{"compound": "Nb5C2N3", "space_group": "R-3m", "system": "+3% biaxial strain in the (10-10) plane", "method": "PET-OMAD-S (machine-learned potential)", "atomic volume [Å³ per atom]": 11.1}
{"compound": "Fe5Ni", "space_group": "P-6m2", "method": "MACE-MPA-0 (machine-learned potential)", "remark": "not the ground state; without LO-TO splitting", "highest phonon wavenumber at q = 0 (without LO–TO splitting) [cm⁻¹]": 204}
{"compound": "Ti4ZnSnN2", "space_group": "P-6m2, No. 187", "system": "(0001) in-plane biaxial strain of -0.5%", "method": "DFT-LDA", "lattice strain perpendicular to the (0001) planes [%]": 0.417}
{"compound": "Ir2Pd2GeSi", "space_group": "P3m1", "method": "PET-OMat-S (machine-learned potential)", "compression modulus [GPa]": 152}
{"compound": "ordered In0.5Ga0.5AlO3", "space_group": "Cm, No. 8", "system": "(010) in-plane biaxial strain of +1.5%", "method": "GGA-PBE", "hole effective mass (harmonic mean over directions) [mₑ]": 3.491}
{"compound": "In3PAs2", "space_group": "C2, No. 5", "system": "C2 ordering, 50% unlike pairs", "method": "WC", "remark": "doubtful: it includes the strain energy of another functional's geometry", "ΔH_f [eV per atom]": -0.20}
{"compound": "MgZn2O3", "space_group": "Imm2, No. 44", "system": "(001) in-plane biaxial strain of +1%", "method": "HSE06@PBE", "theoretical bandgap [eV]": 3.14, "experiment": "MgZn2O3 (alloy, P63mc): band gap = 3.99 eV (film, optical transmission)"}
{"compound": "anti-K2NiF4-type Sr4Sb2O", "method": "GGA-PBEsol", "compression modulus [GPa]": 45}
{"compound": "MoGeO4", "space_group": "Cmmm, No. 65", "method": "SevenNet-0 (machine-learned potential)", "remark": "doubtful: it relaxed to a cell whose proportions differ from the given one's by over 8%; without LO-TO splitting", "highest phonon wavenumber at q = 0 (without LO–TO splitting) [cm⁻¹]": 726}
{"compound": "Mg2H2GeO5", "space_group": "Imm2, No. 44", "system": "+3% shear, axes [010] and [001]", "method": "PBE0@PBE", "theoretical bandgap [eV]": 6.33}
{"compound": "Sn4Ge3", "space_group": "C2/m, No. 12", "method": "DFT-LDA", "atomic volume [Å³ per atom]": 24.1}
{"compound": "RbZn2BO3F2", "space_group": "R32", "method": "GGA-PBE", "hole effective mass (harmonic mean over directions) [mₑ]": 2.030}
{"compound": "Fe2RhCo", "space_group": "P4/mmm", "system": "+3.38% shear strain between [100] and [001]", "method": "GGA-PBEsol", "mean nearest-neighbour distance [Å]": 2.447, "shortest Rh nearest-neighbour distance [Å]": 2.539, "maximum distance from Rh to its first-shell neighbors [Å]": 2.907}
{"compound": "Na5MnO4", "space_group": "Pmn21", "system": "no spin", "method": "HSEsol", "remark": "doubtful: it includes the strain energy of another functional's geometry", "ΔE vs. FM start [meV per Mn atom]": 2500}
{"compound": "ZrNbN2", "space_group": "P-6m2", "system": "-3% biaxial strain in the (0001) plane", "method": "GGA-PBE", "remark": "without LO-TO splitting", "highest phonon wavenumber at q = 0 (without LO–TO splitting) [cm⁻¹]": 652}
{"compound": "GaInY2As4", "space_group": "P4/mmm", "method": "LAK", "theoretical bandgap [eV]": 0.00}